Simulation summary

vdW-DF3-opt2 run on Al2Ti2S7 (space group P-3m1, No. 164) finished: net magnetization = 0.00 μB/atom
r2SCAN+rVV10 run on famatinite-type Cu3SbSe4 finished: formation enthalpy = -0.22 eV atom⁻¹; vs experiment: formation enthalpy -178.6 kJ/mol, or -0.2314 eV/atom (powder, 298 K, EMF)